Q: What does LDA give for MoAsF [R3m, #160] (+2.25% [1-100] uniaxial strain, lateral dimensions fixed) (remark: doubtful)?
A: The hole mass (harmonic mean over directions) is 1.660 m_e.

Q: What does CHGNet 0.3.0 (machine-learned potential) give for rock-salt yttrium bismuthide?
A: The bulk modulus is 47 GPa.

Q: What does PBEsol give for scheelite SrWO4 [I41/a] (+2.4% uniaxial strain along [001]) (remark: without LO-TO splitting)?
A: The highest zone-center phonon is 911 cm⁻¹.
Measurements on unstrained SrWO4 (I41/a) find a highest zone-centre phonon of 921 cm⁻¹ (room-temperature Raman scattering).

Q: What does LAK give for hafnium silicate [F-43m, #216] (remark: without LO-TO splitting)?
A: The highest zone-center phonon is 1099 cm⁻¹.
Experimentally, HfSiO4 (I41/amd) has a highest zone-centre phonon of 1018 cm⁻¹ (Raman spectroscopy).